Simulation summary

formula, symmetry, case, theory, remark, result, expt.
tetragonal LuBi15V16O64, "I-4m2, #119", spin-unpolarized, r2SCAN, -, energy of formation -2.2 eV per atom, -
monoclinic LaAsS4, "P21/m, #11", -, rev-vdW-DF2, -, density 3.67 g/cm³; energy above competing phases 120 meV/atom, -
Ba4Ta2O9, P63/m, -, r2SCAN, -, density 6.59 g/cm³; cohesive energy 6.54 eV/atom, -
rhombohedral Pb5Te4Se, "R-3m, #166", -, "the study of doping limits (r²SCAN, against HSE06's band edges)", -, n-type doping limit below the conduction-band bottom 0.01 eV; p-type doping limit above the valence-band top -0.16 eV, -
Pr3Ni6Si2, Im-3m, -, r2SCAN, -, density 7.72 g/cm³; energy above competing phases 55 meV/atom; states at Fermi level 0.42 per eV per atom, -
tetragonal Fe2Ni5Ga, "P4/mmm, #123", (1 1 3)-oriented surface, r2SCAN, -, surface energy 2.2 J/m², -
monoclinic Mg2CdSe3, "Cc, #9", (1 3 -3)-oriented surface, r2SCAN, -, surface energy 0.5 J/m², -
Zr3SnO8, P-43m, -, r2SCAN, -, density 6.41 g/cm³; energy above competing phases 48 meV/atom; cohesive energy 6.81 eV/atom, -
cubic LaIn7Al24P32, "P-43m, #215", -, r²SCANh, -, net moment 0.0 μB per atom, -
cubic Co2RuSn, "Fm-3m, #225", -, r2SCAN, -, net moment 1.3 μB per atom, -
tetragonal Ba24RhSn7O40, "I-4, #82", -, r²SCANh, -, calculated band gap 1.8 eV, -
rhombohedral Au2Bi3Sb, "R-3, #148", -, r²SCAN+rVV10, -, energy of formation 0.0 eV per atom, -
tetragonal Y5Al3C4, "P4/mbm, #127", (2 1 0)-oriented surface, r2SCAN, -, surface energy 1.5 J/m², -
orthorhombic Pb2Te3O8, "Cmcm, #63", -, HSE06, -, calculated least direct gap 4.09 eV, -
HoY3Fe4Ge8O28, P1, -, PBEsol, 4f moments left out, net moment 0.0 μB per atom, -
monoclinic Cd2Pb2SbP3, "C2, #5", -, r²SCAN+rVV10, -, volume 29 Å³ per atom, -
monoclinic Na2CdGe2Se6, "Cc, #9", Fe interstitial defect (Fe_{i}), r²SCAN+rVV10, with the framework broken, binding energy of one added Fe atom -1.07 eV, -
trigonal Rb2HfF6, "P-3m1, #164", -, r2SCAN, -, density 4.99 g/cm³; energy above competing phases -20 meV/atom; cohesive energy 5.16 eV/atom, -
trigonal Y2ScN3, "P-3m1, #164", -, r2SCAN, -, shear modulus 134 GPa; Young's modulus 322 GPa, -
rhombohedral Ga3AlO6, "R-3, #148", -, r²SCAN+rVV10, -, "density-of-states mass of the electrons 0.30 mₑ; density-of-states mass of the holes 7.27 mₑ; electrons' least distance to the next band, among the states near their edge 2.49 eV; electron mass in the lightest direction 0.30 mₑ; electron mass in the heaviest direction 0.31 mₑ; distance from the electrons' edge to the other spin's 0.00 eV", -
Cu2TiSe3, C2/m, -, r2SCAN, -, electronic permittivity by r2SCAN 15.12, -
orthorhombic AgZnInTe3, "C2221, #20", (3 1 0)-oriented surface, r²SCAN+rVV10, -, ionization potential 5.3 eV, -
tetragonal KLi2PS4, "I-42m, #121", -, r²SCAN+rVV10, -, density 2.10 g/cm³; energy above competing phases -23 meV/atom; cohesive energy 3.64 eV/atom, -
tetragonal MgHg2CdTe4, "I-4, #82", -, r²SCAN+rVV10, -, bulk modulus 42 GPa, -
Cu8In7AlSe8S8, C2, -, HSEsol, -, calculated band gap 1.2 eV, -
orthorhombic MgHgSe2, "Pmn21, #31", -, r2SCAN, -, bulk modulus 49 GPa, -
rock-salt ScS, Fm-3m, (100) surface, r2SCAN, -, adsorption energy of whole NH3 in r2SCAN -0.80 eV, -
Gd2ZrO5, Cmcm, -, r2SCAN, -, largest atomic moment 6.83 μB; magnetisation 0.00 T; lead of parallel spins over the best other order -4 meV per magnetic atom, -
tetragonal Lu2Be2GeO7, "P-421m, #113", -, r2SCAN, -, shear modulus 89 GPa; Young's modulus 226 GPa, -
SrO2, I4/mmm, -, r2SCAN, -, energy of formation -2.1 eV per atom, "formation enthalpy -633.6 kJ/mol (298 K, Kubaschewski thermochemical tables)"
orthorhombic KSi2N3, "Cmc21, #36", -, r2SCAN, -, density 3.40 g/cm³; energy above competing phases 21 meV/atom; cohesive energy 5.21 eV/atom, -
monoclinic Cu2Ga2Te3Se, "C2, #5", -, r²SCAN+rVV10, -, elongation of the equilibrium shape 1.11; flatness of the equilibrium shape 1.023, -